## tetragonal BaCo$_6$As$_2$ in P4/mmm, (001) biaxial strain, ε = +2.4%
DFT (PBEsol) results
unit-cell parameter a: 3.778 angstrom
lattice parameter c: 9.472 angstrom
calculated density: 7.872 g cm⁻³
average nearest-neighbour interatomic distance: 2.444 angstrom
shortest As nearest-neighbour distance: 2.317 angstrom
longest center-to-vertex distance in the As coordination polyhedron: 2.317 angstrom

## orthorhombic Rb$_2$MnBr$_4$ in Fmmm, uniaxially strained by -2% along [001]
DFT (r2SCAN) results
unit-cell parameter a: 7.580 angstrom
cell parameter along the b axis: 7.588 angstrom
lattice parameter c: 16.65 angstrom
calculated density: 3.783 g cm⁻³
average nearest-neighbour interatomic distance: 2.859 angstrom
shortest Br nearest-neighbour distance: 2.642 angstrom

## monoclinic Ca$_2$V$_3$O$_8$ in C2/m, (001) biaxial strain, ε = +1.5%
hybrid DFT (HSE06) results
unit-cell parameter a: 11.32 angstrom
cell parameter along the b axis: 6.262 angstrom
lattice parameter c: 4.821 angstrom
calculated density: 3.787 g cm⁻³
average nearest-neighbour interatomic distance: 1.907 angstrom
shortest Ca nearest-neighbour distance: 2.319 angstrom

## In6AlP5Sb2 in R3m, +2.4% biaxial strain in the (0001) plane
DFT (r2SCAN) results
unit-cell parameter a: 4.356 angstrom
lattice parameter c: 72.65 angstrom
calculated density: 4.650 g cm⁻³
average nearest-neighbour interatomic distance: 2.589 angstrom
shortest Sb nearest-neighbour distance: 2.656 angstrom
longest center-to-vertex distance in the Sb coordination polyhedron: 2.828 angstrom

## orthorhombic ZnGaSnBi$_3$ in Imm2
DFT (r2SCAN) results
unit-cell parameter a: 4.586 angstrom
cell parameter along the b axis: 4.615 angstrom
lattice parameter c: 19.24 angstrom
calculated density: 7.184 g cm⁻³
average nearest-neighbour interatomic distance: 2.770 angstrom
shortest Zn nearest-neighbour distance: 2.714 angstrom

## monoclinic Ta$_2$Ni$_7$ in C2/m
DFT (r2SCAN) results
unit-cell parameter a: 4.529 angstrom
cell parameter along the b axis: 8.001 angstrom
lattice parameter c: 6.154 angstrom
calculated density: 12.05 g cm⁻³
average nearest-neighbour interatomic distance: 2.378 angstrom
β angle of the conventional unit cell: 107.3 °

## V4CrFe3 in P4/mmm
DFT (PBEsol) results
unit-cell parameter a: 2.851 angstrom
lattice parameter c: 11.31 angstrom
calculated density: 7.646 g cm⁻³
average nearest-neighbour interatomic distance: 2.450 angstrom

## tetragonal CrPd$_6$In in P4/mmm
DFT (PBEsol) results
unit-cell parameter a: 3.900 angstrom
lattice parameter c: 7.829 angstrom
calculated density: 11.23 g cm⁻³
average nearest-neighbour interatomic distance: 2.715 angstrom
shortest Cr nearest-neighbour distance: 2.700 angstrom
longest center-to-vertex distance in the Cr coordination polyhedron: 2.758 angstrom

## rhombohedral AgZnIn$_2$ in R$\bar{3}$m, (0001) biaxial strain, ε = -2.4%
DFT (r2SCAN) results
unit-cell parameter a: 3.208 angstrom
lattice parameter c: 26.96 angstrom
calculated density: 8.351 g cm⁻³
average nearest-neighbour interatomic distance: 2.901 angstrom
shortest Ag nearest-neighbour distance: 2.934 angstrom
longest center-to-vertex distance in the Ag coordination polyhedron: 3.208 angstrom

## NdAlSi2 in P-3m1
DFT (PBEsol) results
unit-cell parameter a: 4.094 angstrom
lattice parameter c: 11.00 angstrom
calculated density: 4.728 g cm⁻³
average nearest-neighbour interatomic distance: 2.577 angstrom
shortest Nd nearest-neighbour distance: 2.986 angstrom
longest center-to-vertex distance in the Nd coordination polyhedron: 3.478 angstrom

## CuIn8 in I4/mmm, at 2 GPa
DFT (r2SCAN) results
unit-cell parameter a: 9.717 angstrom
lattice parameter c: 4.440 angstrom
calculated density: 7.781 g cm⁻³
average nearest-neighbour interatomic distance: 3.098 angstrom
Cu-site bond length averaged over the 12 nearest neighbours: 3.113 angstrom

## C4H5NO4S in P-1, +2% biaxial strain in the (100) plane
r2SCAN+D3(BJ) results
unit-cell parameter a: 6.071 angstrom
cell parameter along the b axis: 7.537 angstrom
lattice parameter c: 7.772 angstrom
calculated density: 1.807 g cm⁻³
average nearest-neighbour interatomic distance: 1.205 angstrom
shortest H nearest-neighbour distance: 1.050 angstrom
experimental value: C4H5NO4S (P-1): a = 6.331, b = 7.472, c = 7.715 Å (150 K, X-ray diffraction, on the paper's own axes)

## rhombohedral BeCd$_3$S$_2$Te$_2$ in R3m
DFT (PBEsol) results
unit-cell parameter a: 4.187 angstrom
lattice parameter c: 41.39 angstrom
calculated density: 5.277 g cm⁻³
average nearest-neighbour interatomic distance: 2.434 angstrom

## trigonal GaSF in P3m1, P = 1 GPa
HSE06+D3 results
unit-cell parameter a: 3.628 angstrom
lattice parameter c: 4.983 angstrom
calculated density: 3.532 g cm⁻³
average nearest-neighbour interatomic distance: 1.934 angstrom
volumetric strain: -3.118 %

## triclinic C$_{12}$H$_{12}$N$_2$Te$_2$ in P$\bar{1}$, P = 3 GPa
HSE06+D3 results
unit-cell parameter a: 6.446 angstrom
cell parameter along the b axis: 7.108 angstrom
lattice parameter c: 7.340 angstrom
calculated density: 2.658 g cm⁻³
average nearest-neighbour interatomic distance: 1.213 angstrom
shortest Te nearest-neighbour distance: 2.101 angstrom

## tetragonal gold monoselenide in I4/m
DFT (r2SCAN) results
unit-cell parameter a: 8.607 angstrom
lattice parameter c: 5.307 angstrom
calculated density: 9.323 g cm⁻³
average nearest-neighbour interatomic distance: 2.492 angstrom

## monoclinic ZrTa$_2$SnSe$_8$ in P2/m, uniaxially strained by +2% along [010]
r2SCAN+rVV10 results
remark: doubtful: the cells may differ in a second way, such as a distortion that only some of them made, so their differences needn't come from the stated change
unit-cell parameter a: 8.943 angstrom
calculated density: 6.625 g cm⁻³
average nearest-neighbour interatomic distance: 2.604 angstrom
shortest Zr nearest-neighbour distance: 2.680 angstrom
longest center-to-vertex distance in the Zr coordination polyhedron: 2.691 angstrom

## monoclinic FeCoNi$_2$B$_4$ in Pm
DFT (PBEsol) results
unit-cell parameter a: 3.891 angstrom
cell parameter along the b axis: 2.986 angstrom
lattice parameter c: 5.300 angstrom
calculated density: 7.429 g cm⁻³
average nearest-neighbour interatomic distance: 1.943 angstrom
β angle of the conventional unit cell: 90.90 °

## orthorhombic MgCd$_2$SnO$_4$ in Imm2, P = 10 GPa
DFT (r2SCAN) results
unit-cell parameter a: 5.563 angstrom
cell parameter along the b axis: 5.698 angstrom
lattice parameter c: 6.641 angstrom
calculated density: 6.813 g cm⁻³
average nearest-neighbour interatomic distance: 2.070 angstrom
shortest Mg nearest-neighbour distance: 1.987 angstrom

## triclinic ZnAs$_2$F$_{12}$ in P$\bar{1}$, P = 6 GPa
r2SCAN+D3(BJ) results
unit-cell parameter a: 4.590 angstrom
cell parameter along the b axis: 5.055 angstrom
lattice parameter c: 7.940 angstrom
calculated density: 4.706 g cm⁻³
average nearest-neighbour interatomic distance: 1.754 angstrom
shortest F nearest-neighbour distance: 1.686 angstrom

## tetragonal TiMoCo$_3$Al$_3$ in P$\bar{4}$m2
DFT (PBEsol) results
unit-cell parameter a: 3.549 angstrom
lattice parameter c: 8.084 angstrom
calculated density: 6.548 g cm⁻³
average nearest-neighbour interatomic distance: 2.510 angstrom

## cubic monocalcium silicate perovskite
hybrid DFT (HSE06) results
unit-cell parameter a: 3.570 angstrom
calculated density: 4.240 g cm⁻³
average nearest-neighbour interatomic distance: 1.933 angstrom
shortest Si nearest-neighbour distance: 1.785 angstrom
longest center-to-vertex distance in the Si coordination polyhedron: 1.785 angstrom
experimental value: density = 4.23 g/cm³ (perovskite, 298 K)

## triclinic Ag$_2$HgGeSe$_2$Te$_2$ in P1, P1-ordered, unlike-pair fraction 67%
DFT (PBEsol) results
unit-cell parameter a: 6.161 angstrom
cell parameter along the b axis: 6.143 angstrom
lattice parameter c: 7.400 angstrom
calculated density: 6.576 g cm⁻³
average nearest-neighbour interatomic distance: 2.545 angstrom

## PdNO2F6 in Cmmm
r2SCAN+D3(BJ) results
unit-cell parameter a: 6.461 angstrom
cell parameter along the b axis: 6.852 angstrom
lattice parameter c: 5.485 angstrom
calculated density: 3.643 g cm⁻³
average nearest-neighbour interatomic distance: 1.656 angstrom